Formula, Space group, Case, Functional, Remark, Volume [Å³/atom], experimental value
Sc4GaSeS2, P2/m, -, vdW-DF2, -, 20.7, -
Zr3Se5Te, R3, (0001) in-plane biaxial strain of -4.5%, rev-vdW-DF2, -, 24.3, -
Mn6Fe3Co2Ni, Cm, (001) in-plane biaxial strain of +0.5%, PBEsol, -, 10.1, -
Mg4IrPdIn2, P-6m2, -, PBEsol, -, 19.3, -
RhBiSe, P2_13, (111) in-plane biaxial strain of +3%, PBEsol, -, 21.3, -
Mn2CrSiS6, R3, -, PBEsol, -, 15.0, -
Ga4PAsSb2, Amm2, at 1.5 gigapascals, PBEsol, -, 24.2, -
LaCo, P6_3/mmc, (0001) in-plane biaxial strain of +1%, PBEsol, -, 21.8, -
Ti3Nb3Au2, R32, -, r²SCAN, -, 17.1, -
VAu4, C2/m, -1.6% biaxial strain in the (001) plane, HSE06, -, 17.0, -
CaPdGa, P2_1/c, -, HSE06, -, 21.1, -
C18H19Br2FeN6O3S2, Cc, -, r2SCAN+rVV10, -, 11.1, -
CrFe3, Pm-3n, -, r²SCAN, doubtful, 12.2, -
rock-salt scandium nitride, Fm-3m, (001) in-plane biaxial strain of -0.5%, PBEsol, -, 11.1, unstrained ScN (Fm-3m): volume = 10.94 Å³/atom (diffraction)
Gd2Zn2Cu, C2/m, -, HSE06, -, 21.8, -
Rn, Fm-3m, R-3m symmetry prior to optimization, PET-MAD-S 1.6+D3(BJ) (machine-learned potential), -, 66.5, -